Computed values

At the HSE06@PBE level, defect chalcopyrite HgAl2Se4 (+1.5% (110) biaxial strain) shows a calculated smallest direct gap of 2.295 eV.
When unstrained SiC (cubic, F-43m) is measured, the smallest direct gap is 6.0 eV (300 K). According to hybrid DFT (HSE06), 6H-carborundum (-1.6% (0001) biaxial strain) has a calculated smallest direct gap of 4.146 eV.
At the HSE06@PBE level, Na2Si2Se5 (Cmcm) (-2.25% (100) biaxial strain, out-of-plane dimension fixed) shows a calculated smallest direct gap of 3.451 eV.
At the GFN1-xTB (tight binding) level, W3MoS2Se6 (P3m1) shows a calculated smallest direct gap of 1.335 eV.
According to DFT (PBE), a sheet of GaOCl has a calculated smallest direct gap of 1.480 eV.
According to DFT (PBE), Na2PtO2 (Immm) (-2.4% (001) biaxial strain) has a calculated smallest direct gap of 1.959 eV.
Experiment gives BN (hexagonal (h-BN), P63/mmc) a smallest direct gap of 6.4 eV (film, 300 K, photocurrent spectroscopy). At the GW (G0W0@PBE) level, h-BN (P63/mmc) (at 4.5 GPa) shows a calculated smallest direct gap of 4.691 eV.
According to optB88-vdW, an ultrathin sheet of CuAlTe2 (copper aluminum telluride) (+1.5% in-plane uniaxial strain perpendicular to the shortest lattice vector) has a calculated smallest direct gap of 0.839 eV.